First-principles data

CF4 in Cmc21, at 1 GPa by PET-MAD-S 1.6+D3(BJ) (machine-learned potential) => volume 11.3 Å³/atom; vs experiment: CF4 (C2/c) at ambient pressure: volume 13.32 Å³/atom (diffraction)
BaTiTe3 in No. 156 by PBEsol+U => volume 32.8 Å³/atom
TaWNiAl5 in No. 25 by HSE06 => bulk modulus 159 GPa
CrPt5 in No. 6 by HSE06 => theoretical band gap 0.00 eV